Computed values

Within DFT-PBEsol, GeIn$_{2}$O$_{7}$Si (Cm) (+3% biaxial strain in the (001) plane) is found to have a calculated bandgap of 2.2 eV.

Within PBE+D3(BJ), PtS$_{2}$Se$_{2}$Sn (P3m1) (+1.12% shear strain between [11-20] and [0001]) is found to have an E$_{strain}$ of 0.139 meV atom⁻¹ and a shear stress of 0.181 GPa.

Within DFT-PBEsol, Ba2SnTiO6 (P4/mmm) (at 2 GPa) is found to have a cell volume per atom of 13 Å³/atom.

AlGaPSb (Pmm2) (+2.25% shear strain between [010] and [001]) was studied in DFT-PBEsol, where its E$_{strain}$ equals 1.735 meV atom⁻¹ and its shear stress equals 1.021 GPa.

Cd3ZnSe4 (P3m1) was studied in PET-OMAD-S (machine-learned potential), where its cell volume per atom equals 27 Å³/atom.

Within HSEsol, a 2D form of germanium(II) selenide is found to have a calculated bandgap of 1.2 eV.

P-aurous bromide (-1.6% biaxial strain in the (001) plane) was studied in rev-vdW-DF2, where its cell volume per atom equals 27 Å³/atom. Experimentally, unstrained AuBr (P42/ncm) has a volume of 28.02 Å³/atom (diffraction).

AlAs$_{2}$In$_{3}$N$_{2}$ (C2) was studied in PET-OMAD-S (machine-learned potential), where its cell volume per atom equals 19 Å³/atom.

InGa3P4 (P-4m2) was studied in DFT-PBEsol, where its c$_{33}$ equals 124.0 GPa, its c$_{44}$ equals 58.68 GPa, its polycrystalline Poisson's ratio ν (Hill average) equals 0.257, its empirical Vickers hardness estimate equals 6.977 GPa, its aggregate compressional wave velocity V$_{P}$ equals 5.694 km s⁻¹ and its transverse wave speed c$_{T}$ in a polycrystalline solid equals 3.257 km s⁻¹.

Li2AsPS6 (Cm) was studied in DFT (r2SCAN), where its m$_{h}$* (harmonic average over directions) equals 1.130 m_e.

Within EAM (force field), AgTi$_{3}$ (Pm$\bar{3}$m) (+2% biaxial strain in the (001) plane, other dimensions held) is found to have an E$_{strain}$ of 9.179 meV atom⁻¹ and a mean in-plane stress (negative in compression) of 3.954 GPa.

Within r2SCAN+D3(BJ), Ga2TeSe (P-6m2) is found to have an electron band mass of 0.13 m_e.

As$_{5}$In$_{7}$PSb (R3m) was studied in PET-OMAD-S (machine-learned potential), where its formation enthalpy equals -0.2 eV per atom.

Within DFT-PBE, Li$_{2}$NbO$_{6}$Ta (R$\bar{3}$) (+4.5% shear strain between [11-20] and [1-100]) (remark: doubtful) is found to have a m$_{h}$* (harmonic average over directions) of 1.706 m_e.

C$_{5}$Ti$_{3}$VW (R3m) was studied in PET-OMAD-S (machine-learned potential) (remark: without LO-TO splitting), where its ω$_{max}$(Γ) equals 705 cm-1.

Within RPBE+D3, wurtzite indium monophosphide is found to have a c$_{33}$ of 124.0 GPa, a c$_{44}$ of 24.80 GPa, a polycrystalline Poisson's ratio ν (Hill average) of 0.286, an empirical Vickers hardness estimate of 4.554 GPa, an aggregate compressional wave velocity V$_{P}$ of 4.659 km s⁻¹ and a transverse wave speed c$_{T}$ in a polycrystalline solid of 2.550 km s⁻¹. Experiment gives InP (F-43m) a Poisson's ratio of 0.36, a Knoop hardness of 4.51 GPa and a longitudinal speed of sound of 5.13 km/s. Experiment gives InP (zincblende, F-43m) a transverse speed of sound of 3.1 km/s (300 K).